Simulation summary

Calculations on CuNaS (#194) with HSE03 (remark: without LO-TO splitting) yield a highest Γ-point phonon frequency of 261 1/cm.

With DFT (PBEsol), we obtain for niobium(II) oxide (#166) (lattice fixed to that of VO) an electronic DOS in a window of about ±0.2 eV centered on the Fermi energy of 0.356 states/eV per atom and an average vF of 9.185 10⁵ m/s.

With RPA@r2SCAN, we obtain for MgCdZnTeO6 (R3) an E_f of -1.75 eV atom⁻¹.

Calculations on RuTi2Si2 (#71) with DFT (PBEsol) yield a K0 of 185 GPa.

With vdW-DF, we obtain for Ba3V2O8 (R-3m) (+0.75% uniaxial strain along [1-100]) a theoretical min. direct gap of 3.989 eV. When unstrained Ba3V2O8 (R-3m) is measured, the optical gap is 3.57 eV (powder, diffuse reflectance edge).

With HSE06 hybrid DFT, we obtain for MAX-phase V2CGe (at 9 GPa) a theoretical energy band gap of 0.00 eV. In experiments on V2CGe (MAX phase, P63/mmc) at ambient pressure, the band gap is 0 eV (a metal, no gap).

With rVV10, we obtain for HgCP2 (#14) a volume per atom of 23.6 Å³ per atom.

With GFN1-xTB (tight binding), we obtain for 8H-carborundum (uniaxially strained by +3% along [1-100]) a volume per atom of 11.5 Å³ per atom. In experiments on unstrained SiC (8-layer polytype, P63mc), the volume is 10.34 Å³/atom (diffraction).